Calculated properties

SOGGA predicts that Ba3SrBi2S (Immm, orthorhombic) has a cell volume per atom of 40.7 Å^3/atom.
r2SCAN gives the (001) surface of Ag2Al (C2/c) (11.5 Å film) an average distance from each atom to its closest neighbor of 2.791 Å, a vertical distance between the film's topmost and bottommost nuclei of 9.482 Å and a minimum atomic pair distance r_min of 2.785 Å.
LDA predicts that a neutral gallium interstitial (Ga_i) in Ga3Al3P4Sb2 (Cm, monoclinic) (36-atom simulation cell, with respect to the elemental phases) (remark: doubtful: it includes the strain energy of another functional's geometry) has an energy of formation of 2.39 eV.
r2SCAN predicts that CrIr2Rh (Amm2, orthorhombic) has a length of lattice vector a of 4.308 Å, a b of 5.408 Å and a cell parameter along the c axis of 9.384 Å.
SevenNet-0 (machine-learned potential) gives CrFeSi (F-43m, cubic) (remark: without LO-TO splitting) an ω_max(Γ) of 372 cm-1.
PBEsol gives a neutral gallium vacancy defect (Va_Ga) (13-fold site) in HfV6Ga6 (Immm, orthorhombic) (supercell of 26 atoms) (remark: doubtful: it relaxed to a cell whose proportions differ from the given one's by over 8%) a near-Fermi-level density of states (DOS, window half-width ≈ 0.4 eV) of 0.893 states/eV per atom.
PBEsol predicts that Ta2W3 (10-11) (R-3m, rhombohedral) (15.0 Å thick layer) has a calculated bandgap of 0.00 eV.
PBEsol gives InSn5GaBi (P4/mmm, tetragonal) (remark: doubtful: the cell and its end members may not have kept one structure) a ΔE_mix vs. P4/mmm In6GaBi and P4/mmm Sn6GaBi of 7.272 meV per atom.
r2SCAN gives a lead substitutional on silicon (PbSi) in PtGaSi (F-43m, cubic) (substituted fraction x = 1/8) a length of lattice vector a of 5.917 Å, an avg. dopant–NN distance (4 neighbors) of 2.706 Å and a relative change in mean atomic volume of 3.708 %.
optB88-vdW predicts that CaPt2AlSi (100) (P4/nmm, tetragonal) (16.5 Å thick layer) (remark: doubtful: it includes the strain energy of another functional's geometry) has an E_surf of 1.26 J m⁻².
PBEsol gives ZrRuRhGa (110) (F-43m, cubic) (6.6 Å thick layer) an E_surf of 2.18 J m⁻².
PET-OMAD-S (machine-learned potential) predicts that VRh3 (Pm-3m, cubic) has a cell volume per atom of 13.2 Å^3/atom. In the lab, VRh3 (Pm-3m) shows a volume of 13.66 Å³/atom (diffraction).
r²SCAN+SOC gives AgAl (100) (P4/mmm, tetragonal) (10.0 Å thick layer) a workfunction of 4.23 eV.
PBEsol gives the (001) surface of CsAgCl2 (P4/nmm) (9.7 Å film) an EA of 2.82 eV.
PBEsol predicts that Al substituting for In in Y4Zn3In (R-3m) (1 in 4) has a substitution energy E_sub of 0.21 eV.
MS1 predicts that a neutral silver-on-gold antisite defect (AgAu) (13-fold site) in Au4Ag3Al (P4/mmm, tetragonal) (supercell of 32 atoms) has a near-Fermi-level density of states (DOS, window half-width ≈ 0.4 eV) of 0.268 states/eV per atom.